First-principles data

- AgCu7 (space group Fm-3m): MACE-MPA-0 (machine-learned potential) K0 124 GPa
- WPt (space group P4/nmm): HSEsol K0 320 GPa
- C2N4NbZr5 (space group Amm2): MACE-MPA-0 (machine-learned potential) atomic volume 13.3 Å³ per atom
- Cu2MgSc (space group P63/mmc), lattice parameters set to MgLaCu2 values: r²SCAN (remark: doubtful: it relaxed to a cell whose proportions differ from the given one's by over 8%) N(E) within ~0.2 eV of EF 0.720 states/eV per atom
- ordered Sn0.25Ge0.375Si0.375 (space group Amm2): SevenNet-0 (machine-learned potential) modulus of rigidity (Hill average) 19.69 GPa, Young's modulus E in the Hill approximation 53.16 GPa, polycrystalline Poisson's ratio ν (Hill average) 0.350, Vickers hardness (empirical model) 2.973 GPa, isotropic aggregate VP 4.356 km s⁻¹, isotropic aggregate VS 2.093 km s⁻¹
- Ge2LaNiRu (space group I-4m2): r²SCAN unit cell dimension a 4.101 angstrom, c-axis length 10.76 angstrom, ρ_calc 8.149 g/cm3, ⟨dNN⟩ 2.577 angstrom
- GaMg2Sn (space group I4/mmm): r²SCAN ab-plane ρ × λ 7.039 10⁻¹⁶ Ω m², ρ0 × λ (∥ c) 9.775 10⁻¹⁶ Ω m²
- AsO6SnV (space group P312): HISS (remark: not the ground state) magnetic moment 0.22 μB per atom
- Al3Pt2Y (space group P6/mmm): BLYP atomic volume 18.6 Å³ per atom
- Mg2SeTe (space group I-42d): WC calculated direct band gap 2.202 eV
- Nb3Pd2 (space group I4/mmm): AM05 N(E) within ~0.2 eV of EF 0.762 states/eV per atom
- Bi2CsF7 (space group Cmmm), +0.75% [001] uniaxial strain: GGA-PBEsol atomic volume 19.6 Å³ per atom
- HfAlC2 (space group P4/mmm): WC atomic volume 11.4 Å³ per atom
- Cu3S3SeV (space group R3m): HSE06 atomic volume 20.9 Å³ per atom
- kesterite Ag2CdS4Sn: HSE06 E_form -0.46 eV per atom; vs observed: Ag2CdS4Sn (phase not stated): formation enthalpy -383.3 kJ/mol (298 K)
- yttrium orthoaluminate (space group Imma): rev-vdW-DF2 atomic volume 10.3 Å³ per atom; vs observed: YAlO3 (P63/mmc): volume 12.34 Å³/atom (diffraction)
- AgCuMnSiTe4 (space group I-4): GGA-PBEsol E_form -0.01 eV per atom
- HfZr2TiO8 (space group Pm), +3% biaxial strain in the (001) plane, other dimensions held: r²SCAN ⟨dNN⟩ 1.972 angstrom, smallest first-neighbour distance of oxygen 1.831 angstrom, maximum first-shell O–neighbour separation r_max 2.187 angstrom
- In6PSb5 (space group C222): r²SCAN atomic volume 33.4 Å³ per atom
- TeTi2 (space group P63/mmc): HSE06 (remark: without LO-TO splitting) highest Γ-point phonon frequency 337 1/cm
- CdSe (space group Fm-3m): LAK atomic volume 24.4 Å³ per atom; vs observed: CdSe (P63mc): volume 28.05 Å³/atom (diffraction)
- AlPd2Sr (space group Pmmn): r²SCAN+rVV10 (remark: doubtful: it includes the strain energy of another functional's geometry) E_form -0.76 eV per atom
- CuO3Y (space group R-3c): GGA-PBEsol atomic volume 10.5 Å³ per atom
- ordered InP0.8Sb0.2 (space group Cm): r²SCAN calculated direct band gap 0.426 eV